Simulation summary

Q: What does PBEsol+D3(BJ) give for InN (space group F-43m)?
A: The polycrystalline shear modulus in the Voigt-Reuss-Hill approximation is 51.46 GPa, the Young's modulus (Voigt–Reuss–Hill average) is 138.0 GPa, the elastic stiffness constant C11 is 180.1 GPa, the elastic stiffness constant C12 is 127.4 GPa, the elastic stiffness constant C44 is 80.37 GPa and the Poisson's ratio (Hill) is 0.341.

Q: What does PET-MAD-S 1.6 (machine-learned potential) give for LiSbS2 (space group No. 166)?
A: The lowest zone-centre optic mode frequency (negative when imaginary) is -44.65 cm⁻¹.

Q: What does PET-OMat-S (machine-learned potential) give for Ba2InTaO6 (space group P4/mmm)?
A: The lowest zone-centre optic mode frequency (negative when imaginary) is -159.9 cm⁻¹.

Task: estimate the PBE result for Sr2FeCuO6 (space group No. 225).
Answer: electronic density of states near the Fermi level (within about 0.2 eV) 0.428 states/eV per atom, spin polarization P close to the Fermi level -36.61 % and maximum local spin moment 2.374 μ_B

Task: estimate the PBE+U+D3 result for MgCu2SiO4 (space group P-3m1).
Answer: calculated bandgap energy 0.00 eV

Q: What does MACE-MPA-0+D3(BJ) (machine-learned potential) give for KGaGeO4 (space group P63)?
A: The volume per atom is 16.2 Å3/atom.

Task: estimate the BLYP result for HfZrO4 (space group Pc) (-4.5% biaxial strain in the (001) plane).
Answer: calculated bandgap energy 3.85 eV

Task: estimate the PET-OMat-S (machine-learned potential) result for SnO2 (space group No. 137) (remark: doubtful: the cell is unstable against strain in DFT).
Answer: elastic stiffness constant C11 229.3 GPa, elastic stiffness constant C12 236.9 GPa, elastic stiffness constant C13 68.45 GPa, elastic stiffness constant C33 165.2 GPa and elastic stiffness constant C44 -23.86 GPa

Q: What does PBE give for CsB2C6 (space group No. 38)?
A: The volume per atom is 15.8 Å3/atom.

Q: What does MACE-MPA-0 (machine-learned potential) give for beta-Ge3N4 (space group P63/m)?
A: The volume per atom is 12.7 Å3/atom.

Q: What does PBEsol give for WMoO6 (space group No. 99) (+2% biaxial strain in the (001) plane)?
A: The E_strain is 14.66 meV atom⁻¹ and the average in-plane stress (tensile positive) is 8.651 GPa.

Q: What does GFN1-xTB (tight binding) give for Si7Ge (space group No. 215)?
A: The polycrystalline shear modulus in the Voigt-Reuss-Hill approximation is 44.71 GPa, the Young's modulus (Voigt–Reuss–Hill average) is 113.5 GPa, the elastic stiffness constant C11 is 125.9 GPa, the elastic stiffness constant C12 is 60.01 GPa and the elastic stiffness constant C44 is 54.85 GPa.

Task: estimate the PET-OMat-S (machine-learned potential) result for wurtzite GaN (space group No. 186) (+1.5% biaxial strain in the (0001) plane).
Answer: volume per atom 12.0 Å3/atom
Measurements on unstrained GaN (P63mc) find a volume of 11.52 Å³/atom (diffraction).

Task: estimate the PBE result for Hf2Ti5N7 (space group No. 71) (-3.6% biaxial strain in the (001) plane, other dimensions held).
Answer: electronic density of states near the Fermi level (within about 0.4 eV) 0.350 states/eV per atom

Task: estimate the SevenNet-l3i5 (machine-learned potential) result for ScInGa2Se6 (space group P-3m1).
Answer: elastic stiffness constant C44 3.58 GPa, Poisson's ratio (Hill) 0.320, polycrystalline P-wave velocity 2.711 km s⁻¹, isotropic aggregate V_S 1.395 km s⁻¹ and θ_D from elastic constants 156.5 K

Q: What does PBE give for L10 NiFe (space group No. 123)?
A: The electronic density of states near the Fermi level (within about 0.2 eV) is 0.615 states/eV per atom, the Fermi-surface average of v_F is 4.612 10⁵ m/s, the spin polarization P close to the Fermi level is -28.02 % and the maximum local spin moment is 2.531 μ_B.
Experimentally, Fe0.5Ni0.5 (alloy, Fm-3m) has an ordered moment of 2.6 μB (for Fe, neutron diffraction and magnetometry).